Simulation summary

| compound | space group | experiment | theory | cell volume per atom [Å3/atom] |
|---|---|---|---|---|
| K2AmTeO6 | Fm-3m | - | DFT-r2SCAN | 14.2 |
| Ra3Yb2O5Te | P4/mmm | - | DFT-r2SCAN | 21.6 |
| Sr6Bi2P | P21/c | - | r2SCAN+rVV10 | 40.3 |
| Rb8Br4Cl3 | C2/m | - | r2SCAN+rVV10 | 40.7 |
| K6Co3Cl14 | P1 | - | r2SCAN+U+rVV10 | 27.2 |
| La6OsCl11 | C2/m | - | r2SCAN+rVV10 | 27.7 |
| RbMnH2Cl8 | P-1 | - | r2SCAN+U+rVV10 | 23.8 |
| Rb2AmO3 | C2/m | - | DFT-r2SCAN | 18.7 |
| Cs8Au3Br4 | C2/m | - | r2SCAN+rVV10 | 49.9 |
| Ba2Ca3Mg2 | Cmmm | - | DFT-r2SCAN | 42.9 |
| α-Dy | - | volume 31.53 Å³/atom (49 K, diffraction) | r2SCANh | 32.6 |
| GdNb2O6 | P-1 | - | DFT-r2SCAN | 13.8 |
| La6CP2 | P21/c | - | r2SCAN+rVV10 | 27.9 |
| Fr2CoCl5 | I4mm | - | r2SCAN+U+rVV10 | 33.6 |
| La4C2S | C2/m | - | r2SCAN+rVV10 | 25.6 |
| NaAg2VF8 | Pm | - | r2SCAN+rVV10 | 12.6 |
| monoclinic BiMnO3 | C2/c | - | PBE0 | 12.5 |
| Na6OsO6(O2) | P-1 | - | DFT-r2SCAN | 12.3 |
| SrBiTeO6 | P-31c | - | DFT-r2SCAN | 15.7 |
| Fe5O8 | C2/m | - | DFT-r2SCAN | 10.4 |
| Rb6Co3Cl14 | P1 | - | r2SCAN+U+rVV10 | 29.9 |
| Y4ZnPTe2 | P2/m | - | r2SCAN+rVV10 | 26.4 |
| TiV2Ru3 | P4/mmm | - | DFT-r2SCAN | 13.8 |
| Cr3Ni13 | Amm2 | - | DFT-r2SCAN | 11.0 |
| (O2)RhF6 | P-1 | volume 12.90 Å³/atom (diffraction) | r2SCAN+rVV10 | 13.2 |
| La2Ga | Immm | - | DFT-r2SCAN | 29.6 |
| CaCoO(AsO4) | P212121 | - | r2SCAN+U | 12.3 |
| L21 Rh2NiSn | - | volume 14.44 Å³/atom (diffraction) | DFT-r2SCAN | 14.5 |
| Ca5In2N4 | Cmce | - | DFT-r2SCAN | 18.9 |
| La2RhAl4Ge2 | I4/mmm | - | DFT-r2SCAN | 20.8 |
| Ba6In5N | R-3c | volume 35.98 Å³/atom (293 K, diffraction) | DFT-r2SCAN | 36.5 |
| NiPdI4 | C2/m | - | r2SCAN+U+rVV10 | 31.6 |